InAl₃As₄ (R3m), substitutional tin impurity at the arsenic site (site 4 of 4), 25% Sn by PBE -> lattice constant a 4.107 Å, lattice constant c 42.94 Å, mean distance from the doped site to its 4 nearest neighbours 2.803 Å, change in volume per atom 4.725 %
Ge3Si5 (C2/c), neutral Si vacancy (site 2 of 3), 32-atom cell, Si-rich by PET-OMat-S (machine-learned potential) -> defect formation energy 2.98 eV
C40 tantalum digermanide by MACE-MPA-0 (machine-learned potential) -> volume 16.2 Å³ per atom [measured: volume 15.79 Å³/atom (diffraction)]
ScGaAl₆N₈ (C2/m) by PBEsol -> lattice constant a 9.215 Å, lattice constant b 4.177 Å, lattice constant c 8.230 Å, β of the conventional cell 116.5 °
zinc-blende InSb (F-43m), (110) surface, 18.4 Å film by WC -> electron affinity 4.01 eV [measured: electron affinity 4.59 eV (single crystal, (110) face, photoelectric threshold minus gap)]
Cd₆SSe₅ (R3), neutral cadmium monovacancy (site 4 of 4), 24-atom cell by r2SCAN+D4 (remark: doubtful: the moment doesn't fit the electron count, so bands are partly filled on this k-mesh) -> net spin moment of the cell 1.472 μB, largest spin moment on one atom 0.246 μB
HfTi₂C₃ (Immm) by SevenNet-0 (machine-learned potential) -> volume 11.1 Å³ per atom
Mn₂P (dimanganese phosphide) (P6̄2m), substitutional boron impurity at the phosphorus site (site 1 of 2), 16.7% B by PBE -> lattice constant a 6.008 Å, lattice constant c 3.229 Å, mean distance from the doped site to its 9 nearest neighbours 2.290 Å, change in volume per atom -2.981 %
CdHfO₃ (cadmium hafnate) (R3c) by PBE (remark: doubtful: it includes the strain energy of another functional's geometry) -> energy of formation -2.46 eV per atom
Li₂MgPb (P6₃/mmc), (0001)-oriented surface, 13.0 Å film by PBEsol -> surface energy 0.34 J/m²
CaSb₂ (calcium diantimonide), (010) slab, about 9 Å thick by PBE -> work function 3.78 eV
Pb5S4Se (R-3m), (11-20) surface, 4.2 Å film by PBEsol -> electron affinity 3.13 eV